Simulation summary

## ZrGe2O6 [C2/c, No. 15]
HSE results
calculated smallest direct gap: 6.00 eV

## antimony trisulfide [Pnma, No. 62]
HSE06+D3 results
volume: 23 Å³/atom
lab value: volume 24.38 Å³/atom (293 K, diffraction)

## La3Hg [Pm-3m]
r²SCAN results
mass density: 8.11 g/cm^3
E_compound − E_competing phases: 81 meV per atom
cohesive energy: 3.31 eV per atom
N(E_F): 1.23 per eV per atom

## Sr2WO5 [Pnma, No. 62]
r²SCAN+rVV10 results
mass density: 6.76 g/cm^3
E_compound − E_competing phases: 15 meV per atom
cohesive energy: 6.33 eV per atom

## Cs2K4Zn2O5 (101) [P4_2/mnm, No. 136]
r²SCAN results
surface energy per unit area: 0.3 J/m^2

## V5W5Si6 [Cm, No. 8], interstitial helium
r²SCAN results
interstitial helium binding energy: -3.91 eV
effective volume of one added helium atom: 5.4 Å³
Δμ_tot of the cell upon incorporation of a single He atom: 0.00 Bohr magnetons

## GaAlN2 [P3m1]
HSE results
calculated band gap: 4.2 eV

## Mg2Cu3Zn [R-3m, No. 166]
r²SCAN+rVV10 results
shear modulus G: 46 GPa
elastic modulus: 120 GPa

## Fe2Co3Al [P-3m1, No. 164]
r²SCAN results
mass density: 7.69 g/cm^3
E_compound − E_competing phases: -1 meV per atom
cohesive energy: 4.85 eV per atom
N(E_F): 0.15 per eV per atom

## Ca2V3O8 [C2/m]
r²SCAN+U (on a learned potential's structures, which DFT didn't relax again where its forces were small, with any size correction from that potential's own relaxations) results
activation barrier for interstitial hydrogen migration in three dimensions: 0.89 eV

## Ti2Ta2C3 [C2/m]
r²SCAN results
volume: 12 Å³/atom

## Cu8Sn [I4/mmm, No. 139]
GGA-PBEsol results
mass density: 9.32 g/cm^3
E_compound − E_competing phases: 30 meV per atom
N(E_F): 0.30 per eV per atom

## CoPdGe2 (111) [Pmc2_1, No. 26]
r²SCAN results
surface energy per unit area: 1.5 J/m^2

## HfOsSb (111) [F-43m, No. 216]
r²SCAN results
surface energy per unit area: 1.5 J/m^2

## Ni32B24N [C2, No. 5], NSP calculation
r²SCAN results
heat of formation: -0.2 eV per atom

## CaFe6Al6 [Immm]
r²SCAN results
K_0: 115 GPa

## Tb3Au3Ga8 [Immm, No. 71]
r²SCAN results
remark: 4f moments left out
magnetic moment: 0.0 μ_B/atom

## Ta3B2 (201) [P4/mbm, No. 127]
r²SCAN results
remark: on (201), next to Ta
kinetic barrier to dissociative adsorption of CH4 gas with the r2SCAN meta-GGA: 0.45 eV
CH4 dissociation barrier relative to the adsorbed molecule at the r2SCAN level: 0.62 eV
energy of the CH4 dissociation transition state with the r2SCAN functional: 0.45 eV
r²SCAN co-adsorption energy of adjacent CH4 fragments: -1.74 eV

## Ge5Te6 [R-3m, No. 166]
r²SCAN+rVV10 results
K_0: 40 GPa

## K2HgO2 [I4/mmm, No. 139], neutral oxygen-site vacancy
r²SCAN results
total magnetic moment difference (cell with one vacancy minus perfect cell): 0.00 Bohr magnetons

## Gd3Pt4Zn4 [Immm]
r²SCAN results
heat of formation: -0.9 eV per atom

## Cu3SbS4 [P-43m, No. 215]
r²SCAN results
magnetic moment: 0.0 μ_B/atom

## TiTaSbO6 [Cc, No. 9]
r²SCAN results
volume: 12 Å³/atom

## RbTbSe4 [P4/nbm, No. 125]
r²SCAN results
heat of formation: -1.4 eV per atom